Relaxed structures from a DFT study of H on O's site in HfO2 (Pca21)

They can include metastable forms and reference structures, such as a clean host or a free molecule. Learned potentials proposed many of the starting structures, and made any amorphous part.

A periodic cell (HHf32O63, charge -5), relaxed in HSE06 with forces of up to 0.21 eV/Å left:
96
Lattice="10.4923 0 0 5.2462 -10.0601 0 5.2462 0 -10.1175" pbc="T T T"
Hf 18.58 -6.21 -10.063
Hf 15.942 -3.871 -10.103
Hf 10.695 -8.893 -10.043
Hf 15.869 -8.811 -9.959
Hf 13.238 -1.277 -9.987
Hf 8.086 -1.203 -10.006
O 11.924 -5.216 -8.931
O 17.188 -5.185 -8.866
O 14.519 -4.927 -8.895
O 9.535 -0.08 -8.866
O 19.889 -9.895 -8.788
O 9.335 -4.794 -8.848
O 6.788 -0.108 -8.794
O 12.092 -0.042 -8.802
O 14.079 -7.545 -8.69
O 11.406 -2.626 -8.688
O 11.247 -7.84 -8.284
O 8.642 -7.161 -8.284
O 6.024 -2.833 -8.328
O 8.648 -2.259 -8.265
O 13.944 -2.233 -8.293
O 16.522 -7.808 -8.236
Hf 7.741 -3.924 -7.58
Hf 18.253 -8.789 -7.526
Hf 15.413 -6.209 -7.525
Hf 12.885 -3.979 -7.48
Hf 10.456 -1.311 -7.483
Hf 5.118 -1.196 -7.542
Hf 12.928 -8.615 -7.387
Hf 10.514 -6.074 -7.406
H 10.99 -4.173 -7.093
O 9.06 -9.887 -6.281
O 14.307 -9.859 -6.317
O 6.482 -5.271 -6.334
O 9.044 -4.902 -6.301
O 14.528 -4.624 -6.346
O 6.457 -0.171 -6.273
O 11.66 -0.056 -6.31
O 12.228 -2.512 -6.096
O 9.718 -7.309 -5.754
O 14.917 -7.235 -5.814
O 7.138 -2.863 -5.79
O 9.723 -2.184 -5.765
O 7.115 -7.878 -5.707
O 4.554 -2.11 -5.709
O 12.325 -7.916 -5.571
Hf 13.145 -6.021 -5.216
Hf 10.816 -3.982 -5.162
Hf 8.037 -6.213 -5.054
Hf 5.436 -3.864 -5.056
Hf 8.053 -1.172 -5.071
Hf 13.258 -1.158 -5.051
Hf 10.633 -8.928 -4.978
Hf 15.843 -8.878 -5.049
O 14.5 -9.89 -3.762
O 6.609 -5.242 -3.823
O 9.241 -4.852 -3.812
O 14.489 -4.862 -3.807
O 11.862 -0.205 -3.778
O 9.227 -9.867 -3.731
O 11.836 -5.355 -3.695
O 6.633 -0.251 -3.729
O 11.223 -2.865 -3.287
O 3.315 -2.183 -3.3
O 8.573 -2.188 -3.264
O 11.125 -7.973 -3.159
O 5.915 -7.908 -3.247
O 8.524 -7.214 -3.235
O 5.933 -2.875 -3.235
O 13.794 -7.253 -3.127
Hf 10.306 -6.204 -2.564
Hf 7.702 -3.886 -2.589
Hf 12.908 -3.899 -2.593
Hf 7.661 -8.91 -2.503
Hf 4.994 -6.244 -2.545
Hf 5.048 -1.182 -2.48
Hf 10.293 -1.216 -2.503
Hf 12.894 -8.903 -2.44
O 6.47 -5.251 -1.322
O 3.83 -4.88 -1.274
O 9.083 -4.842 -1.291
O 8.987 -9.902 -1.214
O 14.248 -9.945 -1.2
O 11.689 -5.216 -1.246
O 1.143 -0.186 -1.236
O 6.343 -0.167 -1.173
O 7.192 -2.863 -0.859
O 7.139 -7.882 -0.759
O 9.805 -7.209 -0.824
O 4.502 -2.247 -0.792
O 4.563 -7.23 -0.69
O 1.919 -2.849 -0.727
O 9.787 -2.213 -0.721
O 12.415 -7.878 -0.646
Hf 8.073 -6.224 -0.061
Hf 5.454 -3.886 -0.057

A periodic cell (HHf32O63, charge -4, net moment 1 μB), relaxed in DD-RSH-CAM with forces of up to 0.13 eV/Å left:
96
Lattice="10.4923 0 0 5.2462 -10.0601 0 5.2462 0 -10.1175" pbc="T T T"
Hf 18.574 -6.214 -10.059
Hf 15.921 -3.879 -10.098
Hf 10.684 -8.89 -10.047
Hf 15.85 -8.776 -9.97
Hf 13.235 -1.258 -9.983
Hf 8.056 -1.184 -10.031
O 11.912 -5.216 -8.922
O 17.192 -5.169 -8.895
O 14.508 -4.926 -8.878
O 9.467 -0.034 -8.886
O 19.861 -9.897 -8.799
O 9.323 -4.799 -8.844
O 6.752 -0.113 -8.811
O 12.037 -0.051 -8.814
O 14.095 -7.559 -8.728
O 11.381 -2.637 -8.624
O 11.252 -7.84 -8.285
O 8.641 -7.182 -8.294
O 5.992 -2.838 -8.327
O 8.618 -2.243 -8.291
O 13.905 -2.209 -8.261
O 16.515 -7.82 -8.231
Hf 7.712 -3.906 -7.585
Hf 18.247 -8.822 -7.541
Hf 15.387 -6.233 -7.497
Hf 12.899 -3.993 -7.504
Hf 5.112 -1.189 -7.538
Hf 10.39 -1.248 -7.549
Hf 12.931 -8.638 -7.426
Hf 10.454 -6.081 -7.446
H 10.968 -4.176 -7.089
O 9.079 -9.882 -6.288
O 14.333 -9.851 -6.325
O 6.455 -5.255 -6.341
O 9.004 -4.9 -6.306
O 14.476 -4.657 -6.291
O 6.471 -0.167 -6.287
O 11.702 -0.166 -6.308
O 12.368 -2.745 -5.866
O 7.146 -2.853 -5.795
O 9.749 -2.175 -5.805
O 7.146 -7.918 -5.73
O 9.752 -7.273 -5.748
O 15.006 -7.245 -5.745
O 4.581 -2.105 -5.711
O 12.372 -7.953 -5.58
Hf 13.235 -6.131 -5.18
Hf 10.746 -3.981 -5.167
Hf 8.016 -6.227 -5.056
Hf 5.436 -3.856 -5.052
Hf 8.06 -1.17 -5.07
Hf 10.641 -8.921 -4.99
Hf 15.891 -8.926 -5.037
Hf 13.282 -1.182 -5.045
O 14.524 -9.903 -3.767
O 6.628 -5.224 -3.821
O 11.881 -5.239 -3.794
O 9.247 -4.862 -3.819
O 14.502 -4.856 -3.792
O 11.894 -0.199 -3.772
O 9.259 -9.884 -3.739
O 6.653 -0.222 -3.737
O 5.932 -7.9 -3.259
O 8.541 -7.216 -3.254
O 3.321 -2.192 -3.271
O 8.578 -2.192 -3.276
O 11.156 -7.924 -3.197
O 5.944 -2.86 -3.241
O 11.215 -2.863 -3.227
O 13.798 -7.238 -3.143
Hf 10.324 -6.187 -2.584
Hf 7.696 -3.871 -2.574
Hf 7.674 -8.898 -2.505
Hf 5.009 -6.243 -2.538
Hf 12.924 -3.864 -2.528
Hf 5.066 -1.174 -2.473
Hf 10.292 -1.221 -2.487
Hf 12.901 -8.895 -2.442
O 6.454 -5.224 -1.312
O 11.679 -5.199 -1.285
O 3.821 -4.88 -1.259
O 9.072 -4.842 -1.289
O 8.98 -9.904 -1.23
O 14.238 -9.943 -1.204
O 1.141 -0.175 -1.236
O 6.335 -0.134 -1.189
O 9.793 -7.197 -0.863
O 7.126 -7.869 -0.77
O 7.171 -2.84 -0.842
O 4.494 -2.237 -0.782
O 12.396 -7.861 -0.657
O 4.549 -7.234 -0.704
O 1.907 -2.852 -0.716
O 9.772 -2.208 -0.699
Hf 8.068 -6.224 -0.059
Hf 5.444 -3.867 -0.035

A periodic cell (HHf32O63, charge -5), relaxed in DD-RSH-CAM with forces of up to 0.14 eV/Å left:
96
Lattice="10.4923 0 0 5.2462 -10.0601 0 5.2462 0 -10.1175" pbc="T T T"
Hf 18.579 -6.213 -10.057
Hf 15.943 -3.865 -10.092
Hf 10.699 -8.887 -10.036
Hf 15.872 -8.806 -9.954
Hf 13.238 -1.281 -9.983
Hf 8.091 -1.208 -10.001
O 11.935 -5.196 -8.927
O 17.206 -5.169 -8.864
O 14.535 -4.945 -8.889
O 9.551 -0.09 -8.873
O 19.906 -9.907 -8.789
O 9.345 -4.807 -8.844
O 6.802 -0.099 -8.798
O 12.108 -0.029 -8.806
O 14.084 -7.55 -8.684
O 11.411 -2.617 -8.69
O 11.262 -7.829 -8.294
O 8.649 -7.176 -8.3
O 6.034 -2.823 -8.335
O 8.662 -2.27 -8.277
O 13.953 -2.243 -8.305
O 16.532 -7.799 -8.247
Hf 7.746 -3.918 -7.571
Hf 18.255 -8.785 -7.517
Hf 15.424 -6.214 -7.516
Hf 12.893 -3.967 -7.472
Hf 10.46 -1.314 -7.476
Hf 5.117 -1.204 -7.535
Hf 12.928 -8.617 -7.38
Hf 10.509 -6.081 -7.405
H 11 -4.178 -7.074
O 9.049 -9.901 -6.281
O 14.295 -9.867 -6.315
O 6.479 -5.262 -6.33
O 9.038 -4.914 -6.3
O 14.528 -4.642 -6.339
O 6.443 -0.165 -6.272
O 11.649 -0.044 -6.313
O 12.215 -2.498 -6.109
O 9.702 -7.325 -5.777
O 14.906 -7.248 -5.827
O 7.128 -2.854 -5.801
O 9.71 -2.189 -5.775
O 7.102 -7.866 -5.72
O 4.539 -2.126 -5.721
O 12.317 -7.917 -5.576
Hf 13.145 -6.031 -5.197
Hf 10.805 -3.971 -5.145
Hf 5.434 -3.864 -5.051
Hf 8.047 -1.176 -5.064
Hf 10.629 -8.922 -4.975
Hf 15.84 -8.876 -5.044
Hf 8.035 -6.217 -5.048
Hf 13.256 -1.164 -5.044
O 14.509 -9.902 -3.764
O 6.619 -5.23 -3.821
O 9.244 -4.862 -3.805
O 14.496 -4.871 -3.799
O 11.871 -0.193 -3.78
O 9.236 -9.878 -3.731
O 11.841 -5.344 -3.677
O 6.639 -0.239 -3.729
O 5.923 -7.896 -3.259
O 8.536 -7.227 -3.251
O 11.234 -2.852 -3.292
O 3.324 -2.191 -3.308
O 8.579 -2.197 -3.273
O 11.131 -7.961 -3.171
O 5.941 -2.865 -3.247
O 13.804 -7.263 -3.132
Hf 10.308 -6.204 -2.554
Hf 7.701 -3.882 -2.58
Hf 12.91 -3.893 -2.582
Hf 7.662 -8.907 -2.5
Hf 4.995 -6.247 -2.535
Hf 5.051 -1.186 -2.477
Hf 10.29 -1.216 -2.498
Hf 12.891 -8.9 -2.435
O 6.457 -5.237 -1.318
O 3.82 -4.892 -1.269
O 9.069 -4.856 -1.286
O 14.231 -9.957 -1.203
O 8.973 -9.917 -1.219
O 11.674 -5.201 -1.237
O 1.126 -0.167 -1.241
O 6.33 -0.152 -1.177
O 7.182 -2.851 -0.866
O 7.135 -7.87 -0.768
O 9.793 -7.22 -0.828
O 4.498 -2.255 -0.8
O 12.404 -7.865 -0.659
O 4.556 -7.238 -0.696
O 1.911 -2.837 -0.732
O 9.78 -2.224 -0.733
Hf 8.072 -6.227 -0.05
Hf 5.453 -3.881 -0.047
